Simulation summary

1. Ba6Zn5Al2Si7 [P3m1, #156]: r2SCAN cell volume per atom 26 Å^3/atom
2. Ge3Sb2O9 [P63/m, #176]: r²SCAN+rVV10 cell volume per atom 15 Å^3/atom; vs measured: volume = 14.83 Å³/atom (diffraction)
3. KCuF2 [I41/amd, #141]: r2SCAN cell volume per atom 16 Å^3/atom
4. Li2CdSn [P63/mmc, #194]: r2SCAN cell volume per atom 22 Å^3/atom